compound & symmetry & system & method & volume [Å³/atom] & expt. \\
\hline
L12 TiPd3 & Pm-3m & - & r2SCAN & 14.9 & volume = 13.94 Å³/atom (diffraction) \\
GeSi$_3$C$_3$Sn & No. 156 & under 3 GPa pressure & PBEsol & 13.7 & - \\